First-principles data

Q: What does HSE06@PBE give for Hf3Si3N8 (R3)?
A: The computed widest band gap in the vicinity of the Fermi level is 4.099 eV and the computed energy gap between occupied and unoccupied states is 4.099 eV.

Task: estimate the PBE result for ZrTiSiGe (P21/m) (remark: doubtful: it includes the strain energy of another functional's geometry).
Answer: enthalpy of formation -0.75 eV atom⁻¹

Q: What does PBE give for YRe2 (P63/mmc)?
A: The unit cell dimension a is 5.419 angstrom, the lattice constant c is 8.829 angstrom, the D_calc is 13.65 g/cc, the mean nearest-neighbour distance is 2.826 angstrom and the minimum interatomic distance is 2.640 angstrom.
When it is measured, a = 5.396, c = 8.819 Å (MgZn2 type (C14)).

Task: estimate the HSE06@PBE result for InAlP2 (Cm).
Answer: computed E_gap 2.35 eV
Experiment gives Al0.5In0.5P (alloy, F-43m) a smallest direct gap of 2.69 eV (film, 5 K).

Q: What does PBEsol give for F incorporated on the O sublattice (F_O) (site 4 of 4) in SrLiFeO3 (P2/m) (16.7% F doping)?
A: The unit cell dimension a is 5.953 angstrom, the b lattice parameter is 3.486 angstrom, the lattice constant c is 7.745 angstrom, the mean dopant–neighbour distance over the 2 closest atoms is 1.992 angstrom and the relative change in mean atomic volume is -0.147 %.

Q: What does PBEsol give for a (100) slab of sodium azide (NaN3) (C2/m) (8.9 Å thick film)?
A: The ionization potential (IP) is 5.57 eV.

Task: estimate the r2SCAN result for Sb substituting for Zr (site 1 of 4) in ZrSiC2 (R3m) (25% Sb) (remark: doubtful).
Answer: total magnetization of the cell 0.156 μB and largest local spin magnetic moment μ_spin 0.072 μB

Task: estimate the rSCAN result for a neutral In vacancy defect (Vac_In) in HInO2 (Pmn21) (supercell of 32 atoms).
Answer: total magnetization of the cell 3 μB and largest local spin magnetic moment μ_spin 0.695 μB

Task: estimate the r2SCAN result for a neutral Al antisite on the P site (Al_P) in GaAl2PAs2 (P3m1) (24-atom cell, chemical potentials of the pure elements) (remark: doubtful: it includes the strain energy of another functional's geometry).
Answer: defect formation energy 3.90 eV

Task: estimate the GLLB-SC result for SnGeSi4 (Imm2).
Answer: reciprocal of the direction-averaged inverse hole effective mass 0.188 m0

Task: estimate the PBE result for WMoN2 (P3m1).
Answer: DOS within ~0.2 eV of EF 0.677 states/eV per atom, average band velocity magnitude at EF 3.524 10⁵ m/s, Hill-averaged shear modulus GH 74.31 GPa, polycrystalline Young's modulus (Hill) 204.7 GPa, second-order elastic constant C11 346.3 GPa and second-order elastic constant C12 191.5 GPa

Q: What does PBEsol give for a neutral Hf vacancy defect (Vac_Hf) in Ba3ZrHf2O9 (P4/mmm) (30-atom cell, chemical potentials of the pure elements)?
A: The defect formation energy is 16.99 eV.

Task: estimate the PBEsol+D3(BJ) result for a freestanding sheet of BiSbSTe2 (R3m) (layer count 1) (remark: doubtful).
Answer: ionization potential (IP) 4.79 eV

Q: What does optB86b-vdW give for Si incorporated on the As sublattice (Si_As) in AgAlAs2P2 (C2) (on 1 of 8 sublattice sites)?
A: The computed widest band gap in the vicinity of the Fermi level is 0.933 eV and the computed energy gap between occupied and unoccupied states is 0.000 eV.

Task: estimate the r2SCAN result for V4Fe4BiAs3 (P-43m).
Answer: D_calc 8.256 g/cc, mean nearest-neighbour distance 2.387 angstrom, unit cell dimension a 5.574 angstrom, average distance between As and its 4 nearest neighbours 2.388 angstrom and average distance between Bi and its 4 nearest neighbours 2.494 angstrom

Task: estimate the PBE+D3(BJ) result for a (100) slab of Mg2Sn3O8 (C2/m) (4.9 Å thick film) (remark: doubtful: it includes the strain energy of another functional's geometry).
Answer: γ_surf 0.89 J m⁻²

Q: What does PET-OMat-S (machine-learned potential) give for a (11-20) slab of K2PtC2 (P-3m1) (5.1 Å thick film)?
A: The γ_surf is 0.26 J m⁻².

Q: What does PBE give for V6SnSb (Pm-3)?
A: The unit cell dimension a is 4.948 angstrom.

Q: What does PET-OMat-S (machine-learned potential) give for a (11-20) slab of Al2NP (P3m1) (7.0 Å thick film)?
A: The γ_surf is 0.38 J m⁻².

Q: What does PBE+D3(BJ) give for a neutral Mo vacancy (next to 6 Se) in Mo2SSe3 (P3m1) (24-atom cell, from the pure elements)?
A: The defect formation energy is 5.19 eV.

Task: estimate the PBEsol result for a (100) slab of PdNiGeSi (Pmn21) (3.4 Å thick film).
Answer: computed E_gap 0.00 eV

Task: estimate the PBE+D4 result for epsilon-copper(I) antimonide.
Answer: computed E_gap 0.00 eV

Task: estimate the r2SCAN result for TiPtSi2 (Pmn21).
Answer: DOS within ~0.2 eV of EF 0.391 states/eV per atom

Task: estimate the PBEsol result for a (100) slab of NiPdSi2 (Pmn21) (8.5 Å thick film).
Answer: WF 4.80 eV

Task: estimate the PBE+D3(BJ) result for a freestanding sheet of γ-indium(II) selenide (R3m) (number of layers: 3).
Answer: EA 4.71 eV
In experiments on InSe (layered, R3m), the electron affinity is 4.45 eV (few layers).

Task: estimate the PBE result for Si incorporated on the As sublattice (Si_As) in zincblende gallium monoarsenide (F-43m) (on 1 of 16 sublattice sites).
Answer: substitution energy E_sub 1.30 eV

Q: What does PET-OMat-S (machine-learned potential) give for a neutral B vacancy defect (Vac_B) in YB2C2 (P4/mbm) (40-atom cell, chemical potentials of the pure elements)?
A: The defect formation energy is 2.78 eV.

Task: estimate the PBE+D3(BJ) result for a (010) slab of Al3AsSb2 (Imm2) (19.1 Å thick film) (remark: doubtful: it includes the strain energy of another functional's geometry).
Answer: γ_surf 0.77 J m⁻²

Task: estimate the PBE result for a (010) slab of TaNbAsP (Imm2) (3.4 Å thick film).
Answer: γ_surf 1.79 J m⁻²

Task: estimate the PBE result for the (100) surface of TiPtSiGe (Pmn21) (7.3 Å film).
Answer: DOS within ~0.2 eV of EF 0.744 states/eV per atom

Task: estimate the PBE result for a (11-20) slab of zinc silicon nitride (ZnSiN2) (P3m1) (6.1 Å thick film).
Answer: ionization potential (IP) 5.35 eV

Q: What does PET-OMat-S (machine-learned potential) give for a neutral C interstitial (C_i) in TaMoN2 (P-3m1) (36-atom cell, chemical potentials of the pure elements)?
A: The defect formation energy is 4.23 eV.